formula & space group & case & experiment & theory & remark & result \\
\hline
ordered Ge1.5Si1.5N4 & P-6, No. 174 & Sb dopant on a Si site, substituted fraction x = 1/6 & - & PET-OMat-S+D3(BJ) (machine-learned potential) & - & substitution energy E_sub 5.75 eV \\
NaLiTaNbO6 & R3, No. 146 & Ni dopant on a Li site, substituted fraction x = 1/4 & - & PBE & - & total spin moment ms of the cell 1.005 μB; largest on-site spin moment 1.161 μB \\
SnSSe & P2/m & sheet, 1 layer & SnSSe (alloy, P-3m1): band gap = 1.59 eV (nanostructure, diffuse reflectance) & HSE06@PBE & - & calculated band gap 1.49 eV \\
WC-type MoP & - & (11-20) slab, 11.3 Å thin film & - & LDA & doubtful: it includes the strain energy of another functional's geometry & γ_surf 2.81 J/m^2 \\
BiSbSe3 & R3m, No. 160 & Cd dopant on a Bi site, 25% Cd doping, -0.5% biaxial strain in the (0001) plane & - & PBE+D3(BJ) & - & unit-cell edge length a 4.065 Å; c lattice constant 27.90 Å; doped-site bond distance d_avg, averaged over the 6 nearest neighbours 2.874 Å; relative change in mean atomic volume -1.716 % \\
ZrNbZn2 & Amm2, No. 38 & - & - & optB88-vdW & - & average DOS within approximately ±0.2 eV of the Fermi level 1.148 states/eV per atom; mean Fermi velocity ⟨vF⟩ 2.789 10⁵ m/s \\
HfMoSi & Pnma, No. 62 & - & - & PBEsol & - & unit-cell edge length a 6.909 Å; b-axis lattice constant 3.461 Å; c lattice constant 8.141 Å; mass per unit volume 10.32 g/cc; average nearest-neighbor distance 2.569 Å; minimum atomic pair distance r_min 2.497 Å \\
Y2PtPdBi2 & R3m, No. 160 & (11-20) slab, 7.0 Å thin film & - & PET-MAD-S 1.6 (machine-learned potential) & - & γ_surf 1.15 J/m^2 \\
B2 IrAl & Pm-3m, No. 221 & Fe dopant on an Al site, substituted fraction x = 1/16 & - & SCAN & - & total spin moment ms of the cell 4.058 μB; largest on-site spin moment 3.329 μB \\
ordered Zr0.5Ti0.5O2 & I4_1/a, No. 88 & neutral H at an interstitial site, vs. pure elements, 24 atoms/cell & - & PBEsol & - & formation energy 1.63 eV \\
Al2SbBi & P4mm, No. 99 & - & - & r²SCAN+rVV10 & - & average DOS within approximately ±0.4 eV of the Fermi level 0.175 states/eV per atom \\
Mg6As2BiSb & Fmm2, No. 42 & - & - & B3LYP & - & calculated band gap 1.13 eV \\
orthorhombic Sr2Si & - & (010) slab, 10.3 Å thin film & - & HSEsol & - & conduction band minimum below the vacuum level 2.33 eV \\
Ga2AlSbAs2 & Imm2, No. 44 & In dopant on a Ga site (next to 4 As), substituted fraction x = 1/10 & - & PBEsol & - & unit-cell edge length a 4.139 Å; b-axis lattice constant 4.139 Å; c lattice constant 17.57 Å; doped-site bond distance d_avg, averaged over the 4 nearest neighbours 2.632 Å; relative change in mean atomic volume 1.406 % \\
ordered GaTe0.5Se0.5 & Cm, No. 8 & two-dimensional crystal, number of layers: 4 & - & PBE+D3(BJ) & - & average nearest-neighbor distance 2.526 Å; vertical distance between the top and bottom atoms 19.76 Å; average spacing between neighboring layers 5.470 Å \\
antifluorite Li2Te & - & (111) slab, 3.7 Å thin film & - & PBE & doubtful: it includes the strain energy of another functional's geometry & γ_surf 0.25 J/m^2 \\